{"formula": "CeNi₄Ge", "sg": "Cmmm, #65", "xc": "optB86b-vdW", "remark": "doubtful: it includes the strain energy of another functional's geometry", "energy of formation [eV/atom]": -0.49}
{"formula": "Y₃TaO₇", "sg": "Cmme, #67", "xc": "r2SCAN meta-GGA", "remark": "doubtful: it includes the strain energy of another functional's geometry", "energy of formation [eV/atom]": -3.46}
{"formula": "Ta₄Co₆RuCu", "sg": "Cm, #8", "xc": "PET-OMat-S (machine-learned potential)", "energy of formation [eV/atom]": -0.16}
{"formula": "TaWAl₆", "sg": "P4/mmm, #123", "xc": "r2SCAN+SOC", "energy of formation [eV/atom]": -0.24}
{"formula": "SnHf₃O₈", "sg": "P3m1, #156", "xc": "SevenNet-l3i5 (machine-learned potential)", "energy of formation [eV/atom]": -2.80}
{"formula": "SrCaHf2O6", "sg": "P4/mmm", "xc": "PW91", "remark": "doubtful: it includes the strain energy of another functional's geometry", "energy of formation [eV/atom]": -3.41}
{"formula": "Mn6ZrO8", "sg": "R-3m", "xc": "PBE+U", "energy of formation [eV/atom]": -2.29}
{"formula": "Ag6NAs", "sg": "P-6m2", "xc": "DFT (PBE)", "remark": "doubtful: it includes the strain energy of another functional's geometry", "energy of formation [eV/atom]": 0.58}
{"formula": "KYHf₂O₆", "sg": "P4/mmm, #123", "xc": "TPSS", "remark": "doubtful: it includes the strain energy of another functional's geometry", "energy of formation [eV/atom]": -3.25}
{"formula": "Si₃GeSn₂", "sg": "Imm2, #44", "xc": "SCAN", "energy of formation [eV/atom]": 0.14}
{"formula": "CaTaNb₂O₆", "sg": "Amm2, #38", "xc": "MACE-MPA-0 (machine-learned potential)", "energy of formation [eV/atom]": -2.38}
{"formula": "Hf₃Ta₃Al₆C₁₀", "sg": "P3̄m1, #164", "xc": "SevenNet-l3i5 (machine-learned potential)", "energy of formation [eV/atom]": -0.51}
{"formula": "LiH₂N", "sg": "P4̄2₁m, #113", "xc": "MACE-MPA-0+D3(BJ) (machine-learned potential)", "energy of formation [eV/atom]": -0.64, "measured": "LiH2N (I-4): formation enthalpy = -179.5 kJ/mol (powder, 298.15 K, National Bureau of Standards selected thermochemical value)"}
{"formula": "ordered Ge₀.₅Si₀.₅O₂", "sg": "I4₁md, #109", "xc": "r2SCAN meta-GGA", "remark": "doubtful: it includes the strain energy of another functional's geometry", "energy of formation [eV/atom]": -2.29}
{"formula": "TiV₂Sn", "sg": "I4/mcm, #140", "xc": "DFT (PBE)", "energy of formation [eV/atom]": 0.09}
{"formula": "Fe₆CoNi₅", "sg": "P4/mmm, #123", "xc": "WC", "remark": "doubtful: it includes the strain energy of another functional's geometry", "energy of formation [eV/atom]": -0.05}
{"formula": "Ga₆AlN₃As₄", "sg": "R3m, #160", "xc": "PET-OMat-S (machine-learned potential)", "energy of formation [eV/atom]": -0.12}
{"formula": "ordered Ta₀.₇₅Nb₀.₂₅Ir₂", "sg": "P3m1, #156", "xc": "DFT (PBEsol)", "energy of formation [eV/atom]": -0.28}
{"formula": "LuAlO3", "sg": "R3c", "xc": "DFT (PBE)", "remark": "doubtful: it includes the strain energy of another functional's geometry", "energy of formation [eV/atom]": -3.30}
{"formula": "Sr₂YInSe₅", "sg": "Cmc2₁, #36", "xc": "MACE-MPA-0 (machine-learned potential)", "energy of formation [eV/atom]": -1.60}
{"formula": "In2Ga2AlSb5", "sg": "R3m", "xc": "DFT (PBE)", "energy of formation [eV/atom]": -0.12}
{"formula": "PbCdSe₂", "sg": "R3̄m, #166", "xc": "TPSS", "remark": "doubtful: it includes the strain energy of another functional's geometry", "energy of formation [eV/atom]": -0.56}
{"formula": "Zr₄Ni₃P₈", "sg": "P4̄m2, #115", "xc": "DFT (PBEsol)", "remark": "doubtful: it includes the strain energy of another functional's geometry", "energy of formation [eV/atom]": -1.08}
{"formula": "YNbO₂Se₂", "sg": "P4̄m2, #115", "xc": "SevenNet-l3i5 (machine-learned potential)", "remark": "doubtful: it relaxed to a cell whose proportions differ from the given one's by over 8%", "energy of formation [eV/atom]": -1.30}
{"formula": "AgBiSe₂", "sg": "P4/mmm, #123", "xc": "DFT (PBEsol)", "energy of formation [eV/atom]": -0.16, "measured": "AgBiSe2 (P-3m1): formation enthalpy = -94.1 kJ/mol, or -0.244 eV/atom (298 K, EMF)"}
{"formula": "MnHgSeTe", "sg": "P3m1, #156", "xc": "SevenNet-0 (machine-learned potential)", "remark": "not the ground state", "energy of formation [eV/atom]": -0.20}
{"formula": "SrMg₄Ti", "sg": "P6̄m2, #187", "xc": "SevenNet-l3i5 (machine-learned potential)", "energy of formation [eV/atom]": 0.15}
{"formula": "TiNiSi", "sg": "F-43m", "xc": "r2SCAN meta-GGA", "energy of formation [eV/atom]": -0.82}
{"formula": "chalcopyrite CuAlS2", "sg": "I-42d", "xc": "rSCAN", "remark": "doubtful: it includes the strain energy of another functional's geometry", "energy of formation [eV/atom]": -0.99}
{"formula": "Sn2Se3Te", "sg": "P-3m1", "xc": "PBE+D3(BJ)", "energy of formation [eV/atom]": -0.29}
{"formula": "Mg2HgIn2Pb", "sg": "Pm", "xc": "DFT-LDA", "energy of formation [eV/atom]": -0.13}
{"formula": "HfAuGe", "sg": "I4/mmm, #139", "xc": "DFT (PBEsol)", "energy of formation [eV/atom]": -0.50}